Task: estimate the r2SCAN+rVV10 result for V(Cs)^× (site 4 of 4) in cesium iron oxide (Cs4FeO3) (P-1, No. 2) (32-atom supercell).
Answer: net spin moment of the cell 15 μB and largest spin moment on one atom 3.290 μB

Task: estimate the PET-OMAD-S (machine-learned potential) result for V(N)^× (site 2 of 3) in ordered Zr0.125Ti0.875N (Cmmm, No. 65) (32-site supercell, all Δμ = 0 relative to the elemental phases).
Answer: formation energy 2.8 eV

Q: What does DFT (r2SCAN) give for V(Nd)^× in Ni2NdB2C (I4/mmm, No. 139) (30-atom supercell)?
A: The net spin moment of the cell is 12.86 μB and the largest spin moment on one atom is 2.685 μB.

Q: What does hybrid DFT (HSE06) give for H(i)^× in Ge4Si3 (I-4m2, No. 119) (28-atom supercell)?
A: The calculated widest gap near the Fermi level is 0.473 eV and the calculated gap between filled and empty levels is 0.000 eV.

Q: What does DFT (r2SCAN) give for a (0001)-oriented surface of Mn (manganese) (P63/mmc, No. 194) (film thickness 15.9 Å)?
A: The calculated band gap is 0.0 eV.
Experimentally, bulk Mn (P4132) has a band gap of 0 eV (a metal, no gap).

Q: What does DFT-PBEsol give for Sc5SbSe5 (C2/m, No. 12)?
A: The density of states within about 0.4 eV of the Fermi level is 0.370 states/eV per atom, the shear modulus (Hill average) is 45.41 GPa, the Young's modulus (Hill average) is 112.0 GPa, the Poisson's ratio (Hill average) is 0.234, the longitudinal speed of sound in a polycrystal is 5.073 km/s and the transverse speed of sound in a polycrystal is 2.990 km/s.

Task: estimate the r2SCAN+SOC result for the intermetallic Mg2LaY2(0 0 1) surface (Cmcm, No. 63) (film thickness 8.2 Å).
Answer: density of states within about 0.2 eV of the Fermi level 1.268 states/eV per atom

Task: estimate the r2SCAN+D3(BJ)-ATM result for a neutral Li interstitial in BSeS (P-1) (36-atom cell).
Answer: net spin moment of the cell 1 μB and largest spin moment on one atom 0.206 μB

Q: What does DFT (r2SCAN) give for a neutral Bi vacancy in Sc6PtBi2 (P31m) (27-atom cell)?
A: The density of states within about 0.4 eV of the Fermi level is 1.123 states/eV per atom.

Task: estimate the r2SCAN+rVV10 result for La5CoAu2 (Pbam).
Answer: density of states within about 0.4 eV of the Fermi level 0.970 states/eV per atom

Q: What does DFT (r2SCAN) give for intermetallic MnCo4Ni4 (I4/mmm, No. 139)?
A: The lowest optical phonon at the zone centre (negative if imaginary) is 159.8 cm⁻¹.

Q: What does MACE-MPA-0 (machine-learned potential) give for Sb(As) in Ni2Rh2AsP (P4mm, No. 99) (1-in-4 replacement)?
A: The substitution energy is 0.8 eV.

Q: What does PET-OMAD-S (machine-learned potential) give for tantalum titanium silicide (TaTi3Si4) (Cmc21, No. 36)?
A: The shear modulus (Hill average) is 100.8 GPa, the Young's modulus (Hill average) is 249.3 GPa, the highest zone-centre vibration of the computed cell is 468.4 cm⁻¹, the energy of mixing from TiSi and TaSi in the Pnma structure is -15.00 meV/atom, the Poisson's ratio (Hill average) is 0.236 and the longitudinal speed of sound in a polycrystal is 6.860 km/s.

Task: estimate the vdW-DF-cx result for a (11-20)-oriented surface of KPF6 (potassium hexafluorophosphate) (R-3, No. 148) (film thickness 14.6 Å).
Answer: ionization energy 8.9 eV

Q: What does DFT (r2SCAN) give for As(Bi) in titanium tin bismuth nitride (Ti4SnBiN2) (P-6m2, No. 187) (1-in-4 replacement)?
A: The density of states within about 0.4 eV of the Fermi level is 0.553 states/eV per atom.

Task: estimate the DFT (LDA) result for Bi(Te) in copper titanium telluride (Cu4TiTe4) (I-42m, No. 121) (1-in-16 replacement) (remark: doubtful).
Answer: net spin moment of the cell 0.116 μB and largest spin moment on one atom 0.037 μB

Task: estimate the DFT-PBEsol result for MgCa3S3O (Amm2, No. 38).
Answer: hole mass (harmonic mean over directions) 0.605 m_e, shear modulus (Hill average) 35.53 GPa, Young's modulus (Hill average) 89.02 GPa, highest zone-centre vibration of the computed cell 417.9 cm⁻¹, Poisson's ratio (Hill average) 0.253 and longitudinal speed of sound in a polycrystal 6.414 km/s

Q: What does DFT (r2SCAN) give for V(La)^× (next to 2 As, 1 Ge and 3 Te) in La6Ge2AsTe3 (P-1, No. 2) (36-atom supercell) (remark: doubtful: the average over energy may be far from the value at the Fermi level itself, and can even change the other way)?
A: The density of states within about 0.4 eV of the Fermi level is 0.276 states/eV per atom.

Task: estimate the MACE-MPA-0 (machine-learned potential) result for Y(Sc) (site 2 of 4) in intermetallic Sc6CoAg2 (Amm2, No. 38) (1-in-18 replacement) (remark: doubtful).
Answer: substitution energy 0.2 eV

Q: What does DFT-PBEsol give for Ni(Co) in intermetallic Ti2CoGa (P4/mmm, No. 123) (1-in-8 replacement)?
A: The substitution energy is 0.0 eV.

Task: estimate the BEEF-vdW result for the (100) surface of IrCo5Ni (I4mm) (6.3 Å film).
Answer: net magnetic moment 1.4 μB/atom

Q: What does DFT (r2SCAN) give for a neutral W vacancy (14-fold site) in W8Cr (I4/mmm) (27-atom cell)?
A: The density of states within about 0.4 eV of the Fermi level is 0.539 states/eV per atom.

Q: What does DFT (LDA) give for the (100) surface of HgSe (Pmmn) (10.8 Å film)?
A: The calculated smallest direct gap is 0.459 eV.
Measurements on bulk HgSe (F-43m) find a band gap of 0.0 eV (zero-gap material).

Task: estimate the DFT-PBEsol result for a neutral Pu vacancy in PuPt2 (Fd-3m) (24-atom cell).
Answer: density of states within about 0.4 eV of the Fermi level 2.267 states/eV per atom, spin polarisation near the Fermi level 75.40 %, net spin moment of the cell 35.79 μB and largest spin moment on one atom 4.931 μB